First-principles data

Task: estimate the HSE06 result for InAlMgSe$_{4}$ in Imma, no. 74.
Answer: average volume per atom 24.0 Å³ per atom

Task: estimate the PBEsol+DMFT result for CoRu$_{2}$Hf$_{3}$ in P4/mmm, no. 123.
Answer: maximum dynamically screened moment of a d shell in the paramagnetic state 0.428 μ_B, maximum equal-time d-shell moment 1.488 μ_B and quasiparticle mass renormalization 1.404

Q: What does PET-MAD-S 1.6 (machine-learned potential) give for LuBaF$_{5}$ in P4/mmm, no. 123?
A: The average volume per atom is 13.7 Å³ per atom.

Task: estimate the HSE06+D3(BJ) result for PtTe in R$\bar{3}$m, no. 166 (uniaxial [1$\bar{1}$00] strain of +1.2%).
Answer: average volume per atom 21.3 Å³ per atom
When unstrained PtTe (R-3m) is measured, the volume is 22.65 Å³/atom (diffraction).

Task: estimate the HSE06 result for SnPt$_{5}$ in P$\bar{6}$2m, no. 189 (remark: without LO-TO splitting).
Answer: maximum zone-center phonon frequency (no LO-TO splitting) 175 cm^-1

Task: estimate the r2SCAN result for WSnBaO6 in P312, #149.
Answer: density ρ 6.275 g cm⁻³, average distance from each atom to its closest neighbor 2.032 Å, a-axis length 5.382 Å, unit-cell parameter c 5.653 Å and mean bond length between the Sn site and its 6 nearest neighbours 2.061 Å

Task: estimate the r2SCAN+D3(BJ)-ATM result for copper zinc tin sulfide in I$\bar{4}$2m, no. 121 (uniaxial [100] strain of +1.5%).
Answer: strain energy per atom 0.720 meV/atom and uniaxial stress σ (positive in tension) 0.800 GPa

Task: estimate the PBEsol result for Ag$_{2}$BaS$_{2}$ in I4/mmm, no. 139.
Answer: theoretical band gap E$_{g}$ 0.89 eV

Q: What does r2SCAN+D3(BJ) give for ZnCuY$_{2}$As$_{2}$O$_{2}$ in P$\bar{4}$m2, no. 115 ((110) plane strained biaxially by +0.8%)?
A: The average volume per atom is 16.6 Å³ per atom.

Task: estimate the MACE-MPA-0 (machine-learned potential) result for Sn$_{3}$CuBa in I4mm, no. 107 ((100) plane strained biaxially by +1%) (remark: without LO-TO splitting).
Answer: maximum zone-center phonon frequency (no LO-TO splitting) 159 cm^-1

Task: estimate the optB88-vdW result for InGa3NP2As in Pmm2 (remark: doubtful: it includes the strain energy of another functional's geometry).
Answer: excess enthalpy over a mechanical mixture of Pmm2 In$_{4}$NP$_{2}$As and Pmm2 Ga$_{4}$NP$_{2}$As -24.73 meV/atom

Q: What does r2SCAN+rVV10 give for ordered Sr$_{0.5}$Ca$_{0.5}$Sb$_{2}$ in P$\bar{1}$, no. 2 ((001) plane strained biaxially by +0.5%)?
A: The theoretical band gap E$_{g}$ is 0.00 eV.